crystal  symmetry  method  result  measured
calcium neodymium osmium silicide (CaNd2Os3Si9)  Cmmm  r²SCAN  modulus of elasticity in shear 55 GPa; elastic modulus 144 GPa  -
Mn7SbO8(AsO4)  Imma  r2SCAN+U  volume 12.2 Å3/atom  volume 11.87 Å³/atom (diffraction)